formula & space group & case & functional & remark & mean atomic volume [Å³ per atom] & measured \\
\hline
monoclinic CdMgZn3STe4 & Cm & - & HSE06 & - & 29.0 & - \\
tetragonal Hf2V & P4/nmm & - & HSEsol & - & 19.1 & - \\
tetragonal Zn4SSeTe2 & I-42m & - & PBEsol & - & 24.2 & - \\
monoclinic Li3TaO4 & C2/m & -2% equibiaxial strain in (001) & MACE-MPA-0 (machine-learned potential) & - & 9.4 & unstrained Li3TaO4 (C2/c): volume 9.43 Å³/atom (293 K, diffraction) \\
cubic ScPdCoIn & F-43m & - & HSE06 & - & 16.9 & - \\
orthorhombic Zr3MoSi2 & Cmmm & - & PBEsol & - & 17.5 & - \\
tetragonal VRuCo2 & P4/mmm & - & MACE-MPA-0 (machine-learned potential) & - & 11.9 & - \\
rhombohedral Sc2NiZn3 & R-3m & - & LDA & - & 14.7 & - \\
cubic Mg2AlNbO6 & Fm-3m & - & r2SCAN & - & 10.8 & - \\
tetragonal MoCo4Al3 & P4/mmm & - & r2SCAN+rVV10 & - & 12.0 & - \\
trigonal YHgO6I & P312 & - & PBEsol & - & 13.6 & - \\
Hf3ZrGeSi & C2 & - & PBEsol & - & 18.6 & - \\
monoclinic SnSiO4 & P2/c & - & PET-OMAD-S (machine-learned potential) & - & 9.7 & - \\
hexagonal PdPtGe & P6_3mc & - & PET-OMat-S (machine-learned potential) & - & 16.3 & - \\
tetragonal MgZnGeSe4 & I-4 & - & r2SCAN & - & 26.1 & - \\
HfZrTa2V4Ge4 & I4mm & - & HSE06 & - & 15.7 & - \\
hexagonal Mg2RuSn & P6_3/mmc & - & vdW-DF2 & - & 20.8 & - \\
trigonal GaBAs2 & P3m1 & +2.4% equibiaxial strain in (0001) & TM & - & 18.4 & - \\
monoclinic W5Mo4 & C2/m & - & r2SCAN+D3(BJ)-ATM & - & 15.7 & - \\
tetragonal BeCuAgGeS4 & I-4 & - & MACE-MPA-0 (machine-learned potential) & - & 18.8 & - \\
monoclinic SrCu2Sn2 & C2/m & uniaxial [001] strain of +1% & HSE06 & - & 22.8 & - \\
tetragonal LaPdZn2Si & I4mm & - & MACE-MPA-0 (machine-learned potential) & - & 19.2 & - \\
LaHBrI & R3m & at 1.5 GPa & r2SCAN+D3(BJ) & - & 26.3 & - \\
full-Heusler LuPd2Sn & - & - & optPBE-vdW & - & 19.2 & volume 18.34 Å³/atom (diffraction) \\
tetragonal LaYAuZn & P4mm & - & PBEsol & - & 23.7 & - \\
trigonal HfTa2C3 & P-3m1 & - & MS1 & - & 13.5 & - \\
orthorhombic SnO2 & Pbca & +1% equibiaxial strain in (001) & r2SCAN+rVV10 & - & 11.0 & unstrained SnO2 (P42/mnm): volume 11.97 Å³/atom (diffraction) \\
AgF3 & P6322 & - & HISS & - & 13.9 & - \\
MoAs & P-6m2 & -3% uniaxial strain along [0001] & rMS-RPBEl & - & 15.9 & - \\
MgCd4Te5 & I-4m2 & -3% biaxial strain in the (001) plane & AM05 & - & 34.2 & - \\
rhombohedral LaFeO3 & R-3c & - & PBEsol & doubtful & 11.2 & LaFeO3 (Pnma): volume 12.11 Å³/atom (diffraction) \\
tetragonal Mg2TeH2 & I4/mmm & - & r2SCAN-L & - & 14.5 & - \\